In3PAsSb (Imm2, no. 44) by DFT (PBEsol) => compression modulus 53 GPa
Ca3CO (Pm-3m, no. 221) by DFT (PBE) => compression modulus 64 GPa
CdZnCl4 (C2/m, no. 12) by PET-OMat-S+D3(BJ) (machine-learned potential) => compression modulus 22 GPa
InGa3As2Sb2 (P3m1, no. 156) by PET-MAD-S 1.6 (machine-learned potential) => compression modulus 52 GPa
Li3Al2GaO6 (C2/m, no. 12) by MACE-MPA-0 (machine-learned potential) => compression modulus 183 GPa
TiNbAlC (P63mc, no. 186) by PET-MAD-S 1.6 (machine-learned potential) => compression modulus 155 GPa; vs measured: TiNbAlC (alloy, P63/mmc): bulk modulus 183 GPa (synchrotron XRD in diamond anvil cell)
W3MoSi8 (P2/m, no. 10) by PET-OMat-S (machine-learned potential) => compression modulus 212 GPa
Ta4Zn5 (I4/mmm, no. 139) by PET-MAD-S 1.6 (machine-learned potential) => compression modulus 139 GPa
In4Al3GaS3Se5 (Pm, no. 6) by PET-OMAD-S+D3(BJ) (machine-learned potential) => compression modulus 36 GPa
HfZrCl8 (P2) by PBE+D3(BJ) => compression modulus 12 GPa
InGaAlAs3 (P3m1, no. 156) by PET-OMAD-S (machine-learned potential) => compression modulus 60 GPa
SnBiSbTe4 (P21/m) by DFT-LDA => compression modulus 41 GPa